At the rMS-RPBEl level, Al2Mo3W2 (R-3m) (remark: doubtful: it includes the strain energy of another functional's geometry) shows a mixing energy relative to Al2W5 and Al2Mo5 in the R-3m structure of -38.31 meV atom⁻¹. According to SCAN+rVV10, monoclinic cadmium mercury zinc selenide CdHgZnSe3(010) (Cm, monoclinic) (4.2 Å thick film) has an ionization potential (IP) of 5.83 eV. According to r2SCAN+rVV10, a sheet of Pb2CdI6 (P-31m) (1 layer) has a calculated direct band gap of 3.130 eV. According to r2SCAN meta-GGA, a neutral vacant calcium site (Va_Ca) (site 2 of 2) in tetragonal Ca-Pd-Al compound Ca3Pd4Al4 (I-42m, tetragonal) (33 atoms/cell) has a mean radial displacement of the defect's first coordination shell (positive outward) of 0.004 Å and a greatest distance moved by any host atom of 0.513 Å. According to HSE06 hybrid DFT, a neutral vacant strontium site (Va_Sr) in hexagonal Sr-Ca-Ni-Sn compound SrCaNi4Sn2 (P-6m2, hexagonal) (32 atoms/cell) has a DOS within ~0.4 eV of EF of 0.482 states/eV per atom. According to vdW-DF2, a neutral vacant aluminum site (Va_Al) in hexagonal hafnium gallium aluminum nitride Hf4GaAlN2 (P-6m2, hexagonal) (32-atom supercell, referenced to the pure elements) (remark: doubtful: it includes the strain energy of another functional's geometry) has an energy of formation of 2.71 eV. According to DFT (PBEsol), a (001) slab of linzhiite (iron disilicide) (5.1 Å thick film) has a workfunction of 5.24 eV. In experiments on FeSi2 (Cmce), the work function is 4.7 eV (film, ultraviolet photoelectron spectroscopy). At the rigid-ion Morse (force field) level, monoclinic barium aluminum oxide (C2, monoclinic) (remark: doubtful: the cell is unstable against strain in DFT) shows a shear modulus (VRH average) of 24.76 GPa, an E_Hill of 67.78 GPa, a Voigt-Reuss-Hill Poisson ratio ν_VRH of 0.369, a longitudinal sound velocity vl (polycrystalline) of 5.389 km s⁻¹, a polycrystalline transverse sound velocity of 2.457 km s⁻¹ and a Debye characteristic temperature from elastic data of 336.1 K. As measured, BaAl2O4 (P63) has a Debye temperature of 428 K (polycrystal, calorimetric, relaxation calorimetry).